Simulation summary

PBE0@PBE gives the (010) surface of orthorhombic MgSiN2 in Pna21 (16.2 Å film) an electron affinity of 1.7 eV.
PET-OMAD-S+D3(BJ) (machine-learned potential) gives a neutral vacant S site (VS) (site 2 of 4) in ordered Mo$_{0.75}$W$_{0.25}$S$_{2}$ in No. 44 (relative to the pure elements, supercell of 24 atoms) a formation energy of 3.5 eV.
DFT-PBE gives a film, in (100) orientation, of InBi (~10 Å thick, outermost Bi replaced by P) a mean distance to the nearest neighbour of 2.757 Å, a height between the outermost atoms of 7.008 Å and a distance from a replaced site to the nearest atom of the rest of the film of 2.627 Å.
WC gives the (100) surface of ε-Cu3Sn in Pmmn (4.3 Å film) a work function of 4.5 eV.
PBE+D3(BJ) predicts that a neutral Sb antisite on the Ga site (SbGa) in GaAl$_{2}$P$_{2}$Sb in No. 156 (relative to the pure elements, supercell of 24 atoms) (remark: doubtful: it includes the strain energy of another functional's geometry) has a formation energy of 2.3 eV.
DFT-PBE gives Fe$_{3}$Ni$_{2}$ in No. 166 a lattice constant a of 4.040 Å, a lattice constant c of 12.34 Å, a density of 8.134 g/cm³, a mean distance to the nearest neighbour of 2.446 Å and a shortest distance between two atoms of 2.437 Å.
DFT-PBEsol gives C$_{7}$Si(11$\bar{2}$0) in No. 156 (6.6 Å slab) a surface energy of 2.2 J/m².
DFT-r2SCAN predicts that 4H-NbSe$_{2}$ (remark: doubtful) has a density of states within about 0.4 eV of the Fermi level of 0.689 states/eV per atom.
PBE0 predicts that NaPt$_{2}$Se$_{3}$ in No. 186 has a calculated widest gap near the Fermi level of 2.396 eV and a calculated gap between filled and empty levels of 2.396 eV.
GFN1-xTB (tight binding) gives As substituting for C (AsC) (site 3 of 8) in 24R-SiC (4.17% As substitution) a calculated widest gap near the Fermi level of 1.836 eV and a calculated gap between filled and empty levels of 0.000 eV. When undoped SiC (24R, R3m) is measured, the band gap is 2.73 eV (8 K, exciton energy gap).
MACE-MPA-0 (machine-learned potential) gives LaCuOSe in No. 129 a formation energy of -2.1 eV per atom.
PET-OMat-S (machine-learned potential) predicts that HfSi$_{2}$N$_{4}$ in No. 9 has a volume of 11 Å³ per atom.
DFT-PBE predicts that a film, in (001) orientation, of In (~12 Å thick, outermost In replaced by Au) has a work function of 3.8 eV.
DFT-PBE gives a two-dimensional (2D) nanosheet of CrSiTe$_{3}$ an ionization energy of 5.0 eV.
DFT-PBE gives GdEuO$_{2}$(11$\bar{2}$0) in No. 160 (7.7 Å slab) an ionization energy of 2.6 eV.
optB88-vdW gives zincblende InSb a volume of 37 Å³ per atom. In experiments on InSb (F-43m), the volume is 33.85 Å³/atom (diffraction).